Simulation summary

Within rev-vdW-DF2, TlGaO2 in P4mm is found to have a computed band-gap energy of 0.42 eV.

CuPt-ordered In0.5Al0.5P ((0001) biaxial strain, ε∥ = -4.5%, ε⊥ = 0) was studied in DFT (PBE), where its ⟨dNN⟩ equals 2.366 Å, its minimum first-shell distance around P equals 2.324 Å and its longest P bond length in the first coordination shell equals 2.520 Å.

cadmium aluminum indium telluride (CdAlInTe4) in I-4, tetragonal was studied in HSE06@PBE, where its computed band-gap energy equals 1.86 eV.

Al2PBi in R3m was studied in PBE+D3 (remark: doubtful: it includes the strain energy of another functional's geometry), where its formation enthalpy equals -0.16 eV per atom.

lanthanum scandium tantalum oxide (LaScTa2O8) in Cm, monoclinic (+2% strain applied along the [100] axis) was studied in BLYP (remark: doubtful), where its hole effective mass (harmonic mean over directions) equals 5.001 m0.

Within DFT (PBE), intermetallic CoAu2Cu3 in P2/m, monoclinic (under biaxial strain of -0.5% in the (001) plane) is found to have a longest Cu bond length in the first coordination shell of 2.761 Å and an ε⊥ (normal to the (001) plane) of 0.373 %.

A 2D sheet of hafnium zirconium tin selenide (HfZrSn2Se8) (+2.4% uniaxial strain along the shortest lattice vector, other dimensions fixed) was studied in DFT (LDA), where its strain-induced change in total energy equals 4.020 meV per atom and its 2D uniaxial stress σ (positive in tension) equals 1.436 N/m.

Ga2In2N3As in R3m, rhombohedral was studied in DFT (r2SCAN), where its calculated density equals 6.160 g/cm³, its ⟨dNN⟩ equals 2.084 Å, its unit cell dimension a equals 3.238 Å, its cell parameter along the c axis equals 43.30 Å and its ⟨dNN⟩ (N site, 4-fold coordination) equals 2.034 Å.

intermetallic AuScZn2 in Fm-3m, cubic was studied in DFT (r2SCAN), where its DOS within ~0.2 eV of EF equals 0.288 states/eV per atom and its mean carrier speed at the Fermi energy equals 6.922 10⁵ m/s.

Within revTPSS, chromium selenide (Cr3Se4) in C2/m, monoclinic (in the ferromagnetic phase) is found to have a DOS within ~0.4 eV of EF of 0.318 states/eV per atom, a spin polarization near the Fermi level of 67.01 % and a maximum site-projected spin moment of 3.412 μB. As measured, Cr3Se4 (C2/m) has an ordered moment of 3 μB (for Cr, 4.2 K, Cr II site).

Within DFT (PBEsol), Nb3Mn8Al in P3m1 is found to have a DOS within ~0.4 eV of EF of 1.242 states/eV per atom, a spin polarization near the Fermi level of 1.23 % and a maximum site-projected spin moment of 0.926 μB.

Within DFT (PBE), Hf2ZrTiO8 in C222 (+1.5% biaxial strain in the (001) plane, other dimensions held) is found to have an electron effective mass m* of 0.95 m0.

PdNiGeSi in Pm, monoclinic (under biaxial strain of +1% in the (100) plane) was studied in DFT (PBEsol), where its DOS within ~0.2 eV of EF equals 0.271 states/eV per atom, its strain-induced change in total energy equals 2.090 meV per atom and its average in-plane normal stress (+ tensile, − compressive) equals 2.326 GPa.

γ-CuTi (under biaxial strain of +1.5% in the (001) plane) was studied in PET-OMAD-S (machine-learned potential), where its atomic volume equals 14.0 Å³ per atom. When unstrained CuTi (P4/nmm) is measured, the volume is 14.22 Å³/atom (diffraction).

Zr3Nb3Ga2 in Pmm2 was studied in DFT (PBEsol), where its formation enthalpy equals -0.23 eV per atom.

Within DFT (PBE), ordered W0.8Mo0.2N in P-6m2, hexagonal (uniaxial ε_[0001] = +3%, ε⊥ = 0) is found to have a DOS within ~0.2 eV of EF of 0.586 states/eV per atom.